Compound & Space group & Functional & Volume [Å³ per atom] & experiment \\
\hline
WMnSb & No. 216 & DFT (r2SCAN) & 16.9 & - \\
Tl2Mo2O7 & No. 2 & r2SCAN+rVV10 & 16.9 & - \\
SrMgGe2O6 & C2/c & DFT (r2SCAN) & 12.5 & - \\
titanium diselenide & No. 166 & r2SCAN+D4 & 23.0 & TiSe2 (P-3m1): volume = 21.60 Å³/atom (diffraction) \\
Y7Ir6Cl2 & No. 139 & r2SCAN+rVV10 & 20.4 & - \\
K8HfTi3O12 & Amm2 & DFT (r2SCAN) & 16.3 & - \\
Na2CaSnTe4 & No. 121 & r2SCAN+rVV10 & 31.2 & - \\
Y3In3SnTe7 & R3 & DFT (r2SCAN) & 33.7 & - \\
Sr2BiNbO6 & No. 7 & DFT (r2SCAN) & 14.8 & - \\
Rb3F5 & No. 123 & DFT (r2SCAN) & 21.3 & - \\
Y3Ru & No. 62 & DFT (r2SCAN) & 26.9 & - \\
Li2ThCl6 & No. 12 & r2SCAN+rVV10 & 24.6 & - \\
Ba2Hg2As & No. 166 & DFT (r2SCAN) & 34.4 & - \\
Ag5Te2Br & Pnma & DFT (r2SCAN) & 24.3 & - \\
GaCrS2 & No. 8 & r2SCAN+rVV10 & 19.5 & - \\
Y2PaC2H3 & No. 166 & DFT (r2SCAN) & 12.5 & - \\
LaMg2Ni & No. 63 & DFT (r2SCAN) & 22.3 & volume = 22.75 Å³/atom (diffraction) \\
Li2Pt3Be & No. 164 & DFT (r2SCAN) & 13.3 & - \\
β-silver(I) telluride & No. 14 & DFT (r2SCAN) & 23.1 & volume = 22.56 Å³/atom (297 K, diffraction) \\
BiCdAsBr2 & No. 156 & r2SCAN+D4 & 30.9 & - \\
CaTaO2N & Pmc21 & DFT (r2SCAN) & 12.3 & - \\
R-31 & No. 4 & rev-vdW-DF2 & 13.4 & volume = 13.39 Å³/atom (30 K, diffraction) \\
CaPa2N4 & No. 63 & DFT (r2SCAN) & 15.6 & - \\
PbBe2(PO4)2 & No. 14 & r2SCAN+rVV10 & 11.6 & - \\